DFT results

PBE0 gives orthorhombic FeS₂ (+1.6% axial strain in the [001] direction) a calculated electronic band gap of 2.8 eV.
GGA-PBE gives rhombohedral LaErPAs [R3m] (+0.5% axial strain in the [0001] direction) a calculated electronic band gap of 0.0 eV.
HSE06@PBE predicts that Cd3ZnSe4 [Pm] (+2.4% uniaxial strain along [100]) has a calculated electronic band gap of 1.4 eV.
HSE06 hybrid DFT gives rhombohedral MgSnN₂ [R3m] (constrained to the MgGeN₂ lattice) a calculated electronic band gap of 1.3 eV. In the lab, unstrained MgSnN2 (alloy, Fm-3m) shows a band gap of 2.3 eV.
GGA-PBEsol predicts that AsGa3N2Sb2 [Cm] has a calculated electronic band gap of 0.0 eV.
GGA-PBE predicts that an isolated sheet of Bi₃N₄ has a calculated electronic band gap of 0.0 eV.
DFT-LDA gives 2H beta-GaSe (under biaxial strain of +1% in the (0001) plane) a calculated electronic band gap of 0.6 eV. In experiments on unstrained GaSe (P63/mmc), the band gap is 2.0 eV.
GGA-PBEsol predicts that hexagonal TiAs [P6₃/mmc] (-1.5% axial strain in the [1-100] direction) has a calculated electronic band gap of 0.0 eV.